| Compound | Space group | System | Functional | Result | experimental value |
|---|---|---|---|---|---|
| palladium thiophosphate (Pd3P2S8) | P-3m1 | point defect Sb_{P}, 1 in 4 | PBE+D3(BJ) | computed widest gap near the Fermi level 1.018 eV; computed gap between filled and empty levels 1.018 eV | undoped Pd3P2S8 (P-3m1): band gap 2.12 eV |
| L12 LiAl3 | - | (111) surface, 14.0 Å film | r2SCAN | surface energy 0.83 J/m2 | - |